compound & symmetry & system & method & computed E_gap [eV] & experimental value \\
\hline
InGaS3 & C2/m & (001) surface, 14.0 Å film & HSE06 hybrid DFT & 0.77 & bulk InGaS3 (P61): band gap 2.73 eV (imaging spectroscopic ellipsometry) \\
GeSb2Se2Te2 & R3m & two-dimensional crystal, 2 layers & r2SCAN+rVV10 & 0.00 & - \\